Simulation summary

When chalcopyrite zinc germanium phosphide is calculated with HSE06@PBE, the calculated widest gap near the Fermi level is 1.831 eV and the calculated gap between filled and empty levels is 1.831 eV. Experimentally, ZnGeP2 (I-42d) has a band gap of 2.05 eV (experimental pseudodirect gap quoted from Landolt-Börnstein). We ran HSE06 on a Te-for-Br substitution in rhombohedral RbKBrI in R3m, No. 160 (site fraction 1/7) and found that its calculated widest gap near the Fermi level is 2.775 eV, its calculated gap between filled and empty levels is 1.361 eV, its net spin moment of the cell is 1 μB and its largest spin moment on one atom is 0.469 μB. We ran AM05 on neutral interstitial H in tetragonal Hf₃ZrO₈ in I4̄2m, No. 121 (24-atom supercell) and found that its calculated widest gap near the Fermi level is 3.816 eV and its calculated gap between filled and empty levels is 0.000 eV. When antifluorite sodium selenide is calculated with HSE06@PBE, the calculated widest gap near the Fermi level is 2.869 eV and the calculated gap between filled and empty levels is 2.869 eV. When a neutral O monovacancy (site 1 of 4) in monoclinic GeSiO₄ in P2₁, No. 4 (24-atom supercell) is calculated with HSE06@PBE, the calculated widest gap near the Fermi level is 5.770 eV and the calculated gap between filled and empty levels is 5.770 eV. We ran HSEsol on a neutral Ti monovacancy in rhombohedral TiSiC₂ in R3m, No. 160 (28-atom supercell) and found that its calculated widest gap near the Fermi level is 0.512 eV, its calculated gap between filled and empty levels is 0.000 eV, its net spin moment of the cell is 2 μB and its largest spin moment on one atom is 0.385 μB. We ran AM05 on a neutral native Hf interstitial in tetragonal hafnium oxide in P4₂/nmc, No. 137 (24-atom supercell) and found that its calculated widest gap near the Fermi level is 2.324 eV and its calculated gap between filled and empty levels is 0.803 eV. Experiment gives undoped HfO2 (monoclinic, P21/c) a band gap of 5.7 eV. We ran r²SCAN on neutral antisite Hg on the Se sublattice (next to 4 Hg) in trigonal CdHg₂Se₃ in P3m1, No. 156 (24-atom supercell) and found that its calculated widest gap near the Fermi level is 0.386 eV and its calculated gap between filled and empty levels is 0.147 eV. We ran HSE06 on trigonal InAl₂Sb₂As in P3m1, No. 156 and found that its calculated widest gap near the Fermi level is 1.028 eV and its calculated gap between filled and empty levels is 1.028 eV. When a Cu-for-Mn substitution in monoclinic H₂MnO₂ in C2/m, No. 12 (site fraction 1/6) is calculated with HSE06 (remark: doubtful), the calculated widest gap near the Fermi level is 1.396 eV. We ran PBEsol on Ta substituting for Sn in SnSiO4 in P21 (1 in 4) and found that its calculated widest gap near the Fermi level is 1.932 eV and its calculated gap between filled and empty levels is 0.000 eV. We ran HSE06@PBE on neutral antisite As on the Al sublattice in zinc-blende aluminum arsenide (32-atom supercell) and found that its calculated widest gap near the Fermi level is 0.762 eV and its calculated gap between filled and empty levels is 0.762 eV. In experiments on undoped AlAs (zinc blende, F-43m), the band gap is 2.15 eV (300 K, indirect). When Sb substituting for W (next to 3 S and 3 Se) in W2SSe3 in P3m1 (1 in 8) is calculated with PBE+D3(BJ) (remark: doubtful), the calculated widest gap near the Fermi level is 0.254 eV. When a neutral O monovacancy (site 3 of 3) in orthorhombic TiSi₃O₈ in Cmmm, No. 65 (24-atom supercell) is calculated with PBE0, the calculated widest gap near the Fermi level is 2.203 eV and the calculated gap between filled and empty levels is 1.750 eV. We ran LAK on an In-for-Hg substitution in trigonal Cd₂HgS₃ in P3m1, No. 156 (site fraction 1/4) and found that its calculated widest gap near the Fermi level is 1.094 eV and its calculated gap between filled and empty levels is 0.000 eV. We ran LDA on a neutral Te monovacancy in rhombohedral InGaSeTe in R3m, No. 160 (biaxially strained by +1% in the (0001) plane (ordered-cell indices), supercell of 28 atoms) and found that its calculated widest gap near the Fermi level is 0.350 eV and its calculated gap between filled and empty levels is 0.350 eV.